Computed values

Formula & Symmetry & System & experiment & Theory & Volume [Å^3/atom] \\
\hline
Cs2TlVSe4 & I-42m & -0.75% uniaxial strain along [110] & - & r2SCANh & 36.0 \\
Mg2NbPd2Au & I4/mmm & - & - & PET-OMat-S (machine-learned potential) & 16.6 \\
ordered MoAs0.5P0.5 & Imm2 & - & - & r2SCAN & 15.3 \\
TaOs2In & Fm-3m & - & - & HSE12s & 15.9 \\
ordered MgHf0.5Zr0.5N2 & P2/m & (010) plane strained biaxially by +2.4% & - & PBEsol & 11.7 \\
hexagonal CdSe & - & uniaxial strain ε = -0.75% along [11-20] & unstrained CdSe (P63mc): volume 28.05 Å³/atom (diffraction) & PET-MAD-S 1.6 (machine-learned potential) & 28.8 \\
Bi2TlO4F & C2/m & - & - & r2SCAN & 14.7 \\
La2TiNbGe2 & P-4m2 & - & - & PBEsol & 22.5 \\
monoclinic AlNbO4 & C2/m & - & - & SOGGA & 11.7 \\
double perovskite Sr2AlTaO6 & Fm-3m & uniaxial strain ε = +2.4% along [001] & - & PET-OMat-S (machine-learned potential) & 12.3 \\
Ge3S3Se2Te & P3m1 & - & - & vdW-DF3-opt2 & 21.8 \\
In2AlPSb2 & I-4m2 & - & - & PBEsol & 29.6 \\
Hf2PdGa & Fm-3m & - & - & PBEsol & 17.9 \\
ordered Mg0.5Zn0.5BeSe1.5S0.5 & Cm & - & - & mBEEF & 19.8 \\
Lu2TaBiO8 & C2 & - & - & PBEsol & 12.1 \\
Mg2CdZn3Se6 & P3m1 & - & - & MACE-MPA-0+D3(BJ) (machine-learned potential) & 24.9 \\
C5H3ClN2O2 & P1 & at 4 GPa & C5H3ClN2O2 (P1) at ambient pressure: volume 11.50 Å³/atom (100 K, diffraction) & r2SCAN+D3(BJ) & 9.5 \\
Ra2AuInO4 & P4/mmm & (110) plane strained biaxially by +1.5% & - & HSE06 & 19.4 \\
Cu2HfAs2 & P-3m1 & - & - & HSE06 & 17.2 \\
Pd3MgCu2 & P-3m1 & - & - & r2SCAN+D3(BJ) & 13.9 \\
ordered GeS0.5Se0.25Te0.25 & Cm & under 1 GPa pressure & - & r2SCAN & 23.0 \\
PtZn5 & P2/m & - & - & PBEsol & 13.8 \\
Ca2Zn & I4/mcm & - & - & HSE06 & 32.1 \\
ordered W0.8Mo0.2 & P-1 & - & - & optB86b-vdW & 15.8 \\
HfFeIrIn & F-43m & - & - & PBEsol & 15.7 \\
Sn3InO & Pm-3m & +1% biaxial strain in the (001) plane & - & SevenNet-l3i5 (machine-learned potential) & 23.4 \\
ordered In0.8Al0.2As0.4Sb0.6 & Imm2 & - & - & PBEsol & 30.8 \\
ordered Na0.5Rb0.5O & Imm2 & - & - & MS-PBEl & 21.1 \\
RbTlCuAuI4 & C2 & - & - & PBEsol & 37.1 \\
Lu3O4Br & P4/mmm & - & - & r2SCAN+D3(BJ)-ATM & 16.0 \\
RhCuAl6 & Fm-3m & - & - & r2SCAN & 14.5 \\
ordered ScIn0.5Ga0.5O3 & P-3m1 & - & - & HSE06 & 12.1 \\